DFT results

At the r²SCAN level, PtSr2 [P-62m, hexagonal] shows a bulk resistivity times mean free path along the axis where the product is largest of 84.9 ×10⁻¹⁶ Ω m².
According to r²SCAN, V2SrO6 [P-31m, trigonal] has an average volume per atom of 12.7 Å³ per atom. As measured, V2SrO6 (Pnma) has a volume of 12.49 Å³/atom (diffraction).